DFT results

rock-salt YTe in Fm-3m by PBEsol -> bulk modulus K 69 GPa; vs expt.: bulk modulus = 67 GPa (powder, high-pressure energy-dispersive XRD)
C15 Os₂U by r2SCAN -> mass density 19.30 g/cm^3, energy above the lowest-energy combination of other phases 42 meV atom⁻¹, atomization energy per atom 7.37 eV/atom, DOS at the Fermi level 1.27 per eV per atom; vs expt.: density = 19.42 g/cm³ (MgCu2 type (C15), 297 K, X-ray powder diffraction)
triclinic Mg₂Sb₃B₄F₂₅ in P1 by r²SCAN+rVV10 -> modulus of rigidity 12 GPa, elastic modulus (E) 31 GPa
rhombohedral barium arsenate (Ba₃(AsO₄)₂) in R3̄m, temperature: 300 by r2SCAN -> lattice contribution to the c-axis thermal conductivity at 300 K from Boltzmann transport theory at the r2SCAN level 1.51 W m⁻¹ K⁻¹
NaCu3Ti2O6 in C2/m by r²SCAN+U -> formation enthalpy -2.13 eV/atom
triclinic CrCaP₂O₇ in P1̄ by r²SCAN+U -> net magnetic moment μ 0.00 μ_B/atom
CsCu4S3 in P4/mmm, (101) surface by r²SCAN+rVV10 -> work function φ 3.71 eV
rhombohedral GaKGe₃As₂ in R3m, temperature: 300 by Boltzmann equation in PET-MAD, on a structure that the potential relaxed and DFT didn't -> mean phonon thermal conductivity κph at 300 K from the Peierls-Boltzmann equation with a learned interatomic potential 5.15 W m⁻¹ K⁻¹, phonon thermal conductivity in the direction of highest conductivity at 300 K from Boltzmann transport calculations with an ML potential 6.71 W m⁻¹ K⁻¹, lattice thermal conductivity along the least conductive direction at 300 K (BTE, machine-learned potential) 2.04 W m⁻¹ K⁻¹, MLIP-based Boltzmann-transport lattice thermal conductivity anisotropy (highest/lowest direction) at 300 K 3.30, average isotopically pure lattice thermal conductivity at 300 K (BTE, machine-learning potential) 5.29 W m⁻¹ K⁻¹, MLIP-BTE average phonon linewidth normalized by frequency at 300 K 1.05 %
orthorhombic HgSrNaKSbAs in Pmc2₁ by HSE06 -> calculated band gap 0.63 eV
tetragonal thulium disulfide (TmS₂) in P4/nmm by r²SCAN+rVV10 -> modulus of rigidity 52 GPa, elastic modulus (E) 135 GPa
HfSnO4 in P21/c by Boltzmann equation in the hybrid HSE06 -> ratio of coherences' conductivity κC to total lattice thermal conductivity at 300 K (Boltzmann equation, HSE06) 3.67 %, ratio of maximum to minimum directional lattice thermal conductivity at 300 K from the Boltzmann transport equation with HSE06 1.28, smallest principal value of the lattice thermal conductivity tensor at 300 K (HSE06) 10.5 W m⁻¹ K⁻¹, average phonon linewidth-to-frequency ratio at 300 K from the Boltzmann transport equation with HSE06 1.09 %, HSE06-BTE ⟨κl⟩ at 300 K 11.99 W m⁻¹ K⁻¹
Al2MoO6 in P42/mnm by r²SCAN+U -> formation enthalpy -2.70 eV/atom
PbBiAsS in R3m by HSE06 (remark: without spin-orbit coupling) -> calculated band gap 0.52 eV
FeMoO3 in R3c by r²SCAN+U -> calculated absorption onset relative to the band gap 0.03 eV, birefringence at a wavelength of 589 nm 0.439, real refractive index (589 nm) 2.91
In2P2O7 in P21/c by HSE06 -> calculated direct band gap 4.79 eV
cubic ordered Ba₁.₅Sr₀.₅ScTaO₆ in Pn3̄m by r2SCAN -> modulus of rigidity 101 GPa, elastic modulus (E) 252 GPa
tetragonal BeYSi in I4₁md by r2SCAN -> volume 17.5 Å³/atom
orthorhombic GeRuO₄ in Cmmm by LDA -> volume 9.8 Å³/atom
rhombohedral CdAcPO in R3̄m by HSE06 -> calculated band gap 1.88 eV
trigonal Bi₂TeSe₂ in P3̄m1, carriers: holes by PBEsol, with the gap widened to HSE06's -> high-frequency dielectric constant with the band gap corrected to the HSE06 value 17.1, static dielectric constant with the band gap corrected to the HSE06 value 63.7
LiSc2Zn4Al in P4/mmm by r2SCAN -> bulk resistivity at room temperature 14.7 uOhm cm
orthorhombic Fe₅B₆ in Cmmm by r2SCAN -> mass density 6.60 g/cm^3, energy above the lowest-energy combination of other phases 54 meV atom⁻¹, atomization energy per atom 5.68 eV/atom, DOS at the Fermi level 0.47 per eV per atom
monoclinic InTl₂ in P2₁/m by optB86b-vdW -> net magnetic moment μ 0.00 μ_B/atom
rhombohedral Au₃Fe₄CuO₈ in R3̄m by r²SCAN+U -> mass density 8.54 g/cm^3, energy above the lowest-energy combination of other phases 72 meV atom⁻¹
tetragonal Hf₂La₂O₅S₂ in I4/mmm by r2SCAN -> net magnetic moment μ 0.00 μ_B/atom
cubic InBaO₃ in Pm3̄m by r²SCAN, at 300 K with vibrations -> equilibrium volume at 300 K (r2SCAN + phonons) 15.42 Å³/atom
anti-K2NiF4-type Bi₂Ba₄O, temperature: 300, bands: hse06, doping: 20 by r²SCAN's bands fitted to HSE06's (with spin-orbit coupling) -> band gap Eg used in the calculation (HSE06 including spin–orbit interaction, overlap counted as negative) 0.48 eV
cubic SrVO3 in Pm-3m by PBEsol -> bulk modulus K 201 GPa
tetragonal Cu₂Li₄O(113) surface in P4/nmm by r2SCAN -> surface energy per unit area 0.49 J/m²
trigonal AlIn₂P₃ in P3m1 by r²SCANh -> static relative permittivity 10.9
hexagonal ordered CeTa₁.₅Nb₁.₅S₆ in P6̄2m, temperature: 300 by Boltzmann equation in r²SCAN -> mean relative phonon linewidth at 300 K (r2SCAN) 0.4 %, wave-like tunneling fraction of the lattice thermal conductivity at 300 K from the Boltzmann transport equation with r2SCAN 1.32 %
tetragonal TcNb₃TiHf(103) surface in P4mm by PBEsol -> surface energy per unit area 2.29 J/m²